First-principles data

At the HSE06 level, LuBiO3(11-20) surface (R3c, #161) (film thickness 5.9 Å) shows a valence band maximum below the vacuum level of 5.91 eV.

According to HISS+SOC, Ni2GaGe2 (Pmmn, #59) has a calculated band gap of 0.00 eV.

At the PBEsol+DMFT level, Ba3MnNb2O9 (barium manganese niobate) (P-3m1, #164) shows a largest long-lived d-shell local moment in the paramagnetic state of 4.796 μB and a max. instantaneous d moment of 4.817 μB.

At the HSE06 level, the Zr_Ni defect in NiSi2 (nickel disilicide) (Fm-3m, #225) (substitution level 1/8) shows an energy of substitution of 2.86 eV.

According to HSE06, the Ge_Mg defect in trirutile-type magnesium tantalate (substitution level 1/4) has a unit cell dimension a of 4.749 Å, a c-axis lattice parameter of 9.276 Å, a mean distance between the dopant and its 6 nearest neighbours of 2.209 Å and a relative change in volume per atom of 2.109 %.

According to SevenNet-l3i5 (machine-learned potential), double perovskite LiLa2ReO6(010) surface (film thickness 5.7 Å) has a surface energy σ of 0.97 J/m².

According to vdW-DF3-opt2, the (10-11) surface of Cu6Zn (R-3) (4.2 Å film) (remark: doubtful: it includes the strain energy of another functional's geometry) has a surface energy σ of 1.90 J/m².

At the HSE06 level, Au3Ag6In2(100) surface (C2/m, #12) (film thickness 8.7 Å) shows a work function φ of 4.19 eV.

According to r²SCAN, the Va_Nb× defect in ZrTi3NbN5 (R3m, #160) (periodic cell with 40 atoms) has a mean outward displacement of first-shell atoms from the defect site of 0.025 Å and a largest displacement of a host atom of 0.098 Å.

According to vdW-DF-cx, Sc4CNSe2 (P2/m, #10) has an average DOS within approximately ±0.4 eV of the Fermi level of 0.290 states/eV per atom.

According to HSE06, the (001) surface of Sr2NbN3 (C2/c) (6.2 Å film) has a surface energy σ of 0.91 J/m².

At the HSE06 level, Cs2Cu2SSe(010) surface (Amm2, #38) (film thickness 10.7 Å) shows an electron affinity χ of 1.07 eV.

At the DSH level, the Va_Sr× defect in SrZrO3 (strontium zirconate) (C2/m, #12) (periodic cell with 40 atoms) shows a calculated maximum gap around the Fermi energy of 2.725 eV, a calculated highest occupied to lowest unoccupied eigenvalue gap of 0.253 eV, a M_tot per cell of 2 μB and a largest on-site spin moment of 0.741 μB.

At the r²SCAN level, a neutral Ru vacancy (site 2 of 2) in Ti6Ru7Al16 (Fm-3m) (29-atom cell, from the pure elements) shows a formation enthalpy of 2.22 eV.

According to PBEsol, IrPTe(001) surface (P213, #198) (film thickness 6.0 Å) has an electron affinity χ of 4.54 eV.

According to HISS, Rh5Ge2Si(100) surface (Pbam, #55) (film thickness 5.4 Å) has an average DOS within approximately ±0.2 eV of the Fermi level of 0.495 states/eV per atom.

According to HSE06, the Y_Ir defect in CuAu-type NbIr (substitution level 1/16) has an average DOS within approximately ±0.4 eV of the Fermi level of 0.583 states/eV per atom.

According to PBEsol, ZrPtGe(11-20) surface (P63mc, #186) (film thickness 6.4 Å) has an average DOS within approximately ±0.2 eV of the Fermi level of 0.899 states/eV per atom.

At the r²SCAN level, Ag2S3 (Fdd2) shows a unit cell dimension a of 12.29 Å, a unit-cell edge length b of 16.59 Å and a c-axis lattice parameter of 4.636 Å.

According to HSE06, Cs4KH5(11-20) surface (R-3m, #166) (film thickness 6.5 Å) has a film thickness measured between the outermost atomic centers of 4.440 Å and a closest atom–atom distance of 2.763 Å.

At the PBEsol level, a neutral Au interstitial in La4Pt3Au (Pmm2) (32-atom cell, from the pure elements) shows a formation enthalpy of 1.02 eV.

According to HSE06, Sc3Ru2Ni(110) surface (P4/mmm, #123) (film thickness 9.0 Å) has an average DOS within approximately ±0.2 eV of the Fermi level of 0.501 states/eV per atom.

At the r²SCAN level, Ruddlesden-Popper Sr2TiO4 (I4/mmm) shows a calculated maximum gap around the Fermi energy of 2.451 eV and a calculated highest occupied to lowest unoccupied eigenvalue gap of 2.451 eV. Experiment gives it a band gap of 3.52 eV (powder, 295 K, diffuse reflectance).

According to v2-sregTM, the Va_Al× defect (12-fold site) in G-phase Ti6Ni7Al16 (periodic cell with 29 atoms) has an average DOS within approximately ±0.4 eV of the Fermi level of 0.466 states/eV per atom.

At the rev-vdW-DF2 level, Sc2C (P-3m1) shows an average DOS within approximately ±0.4 eV of the Fermi level of 0.843 states/eV per atom.

At the PBEsol+D3(BJ) level, a 2D form of In3Ga3SeTe5 (Cm, #8) (1 monolayer) (remark: doubtful: it includes the strain energy of another functional's geometry) shows a ΔE_f of -0.13 eV per atom.

At the LC-ωPBE level, the He_i× defect in KGa (Pnma, #62) (periodic cell with 32 atoms) (remark: doubtful) shows a calculated maximum gap around the Fermi energy of 3.437 eV and a calculated highest occupied to lowest unoccupied eigenvalue gap of 3.437 eV.

According to HSE03, MnP-type platinum monogermanide(110) surface (film thickness 9.4 Å) has a calculated band gap of 0.00 eV. Measurements on bulk PtGe (Pnma) find a band gap of 0 eV (a metal, no gap).

At the PET-MAD-S 1.6 (machine-learned potential) level, Ag3AsSe4 (Pmn21, #31) shows a θ_D from elastic constants of 159.0 K.

According to PET-OMat-S (machine-learned potential), Au2AgAl(110) surface (P4/mmm, #123) (film thickness 6.6 Å) has a surface energy σ of 0.75 J/m².

According to SevenNet-l3i5 (machine-learned potential), a neutral La-on-Ag antisite in BaLaAgS3 (C2/m) (36-atom cell, from the pure elements) has a formation enthalpy of -3.12 eV.

At the HISS level, Zr2Pd3NiAl2(11-20) surface (P3m1, #156) (film thickness 4.2 Å) (remark: doubtful: it includes the strain energy of another functional's geometry) shows a surface energy σ of 1.88 J/m².